DFT results

Ni2Sr3O5 (#71), (100) plane strained biaxially by +2.4%, remaining dimensions unchanged by PBE+U -> computed energy gap 0.00 eV
TiZr2HfO8 (#38) by MACE-MPA-0 (machine-learned potential) -> average volume per atom 11.3 Å³/atom
Ni8DyAs5 (#59) by DFT-PBE -> average volume per atom 14.2 Å³/atom
Ir3LaSi2 (#191) by DFT-PBE -> average volume per atom 17.0 Å³/atom
Si4GeSn3 (#3) by revTPSS -> DOS within ~0.2 eV of EF 0.036 states/eV per atom
cubic GeTiO3 by hybrid DFT (HSE06) -> computed energy gap 3.18 eV
FeCdBr4, two-dimensional (2D) nanosheet, with the lattice vectors of MnFeBr4 by DFT-PBEsol -> average nearest-neighbor distance 2.605 angstrom, thickness d from the bottommost to the topmost atom 3.176 angstrom, average Cd-site bond length (6 nearest neighbors) 2.721 angstrom
ZnMgO2 (#12) by DFT-PBE -> computed energy gap 2.06 eV; vs measured: ZnMgO2 (alloy, P63mc): band gap = 4.5 eV (film)
Mg5S3SeTe (#44) by HSE03 -> computed Eg (direct) 2.727 eV
spinel Rh2CuSe4, 15 GPa by DFT (r2SCAN) -> average volume per atom 17.5 Å³/atom
Ba2TiNbS6 (P-3m1), -1.6% uniaxial strain along [1-100] by DFT-PBEsol (remark: doubtful) -> DOS within ~0.2 eV of EF 0.112 states/eV per atom
Hf2FeLiO6 (#38) by hybrid DFT (HSE06) (remark: not the ground state) -> net magnetization 0.50 μB per atom
cubic perovskite TiBaO3, +3% biaxial strain parallel to (001) by MACE-MPA-0 (machine-learned potential) -> elastic strain energy 20.26 meV per atom, average in-plane normal stress (+ tensile, − compressive) 7.779 GPa
rutile SnO2 (P42/mnm) by DFT-PBE -> incompressibility 152 GPa; vs measured: bulk modulus = 212.3 GPa (single crystal, 298 K, ultrasonic pulse superposition)
Hg5S2Se2Te (I-4m2) by Stillinger-Weber (force field) -> average volume per atom 27.9 Å³/atom
BN (#187), (0001) plane strained biaxially by +2%, remaining dimensions unchanged by rev-vdW-DF2 -> elastic strain energy 22.64 meV per atom, average in-plane normal stress (+ tensile, − compressive) 19.63 GPa
In2SeS, two-dimensional (2D) nanosheet, biaxial in-plane strain ε = +2.4% by DFT-PBEsol -> lowest ω_opt(Γ) (< 0 if imaginary) 38.01 cm-1
zincblende GaP, (110) plane strained biaxially by +2%, remaining dimensions unchanged by DFT (LDA) (remark: without LO-TO splitting) -> ω_max(Γ) 354 cm-1; vs measured: unstrained GaP (F-43m): highest zone-centre phonon = 364.8 cm⁻¹ (far-infrared ellipsometry)
GeSiO4 (#150), 9 GPa by vdW-DF-cx -> me* 0.84 m_0
PdCs2F6 (#225), with the lattice vectors of Rb2PdF6 by HSE06@PBE -> computed Eg (direct) 4.486 eV
TaVS5 (Pm), at 6 GPa by DFT-PBE -> DOS within ~0.2 eV of EF 0.400 states/eV per atom, largest on-site spin moment 0.000 μB
monoclinic HfO2 (P21/c), +1.5% biaxial strain in the (001) plane, other dimensions held by SevenNet-0 (machine-learned potential) -> elastic strain energy 7.806 meV per atom, average in-plane normal stress (+ tensile, − compressive) 6.940 GPa
CsCl-type AuCs (#221) by DFT (LDA) -> computed Eg (direct) 1.077 eV
MoS2, sheet by DFT-PBE (remark: without LO-TO splitting) -> ω_max(Γ) 458 cm-1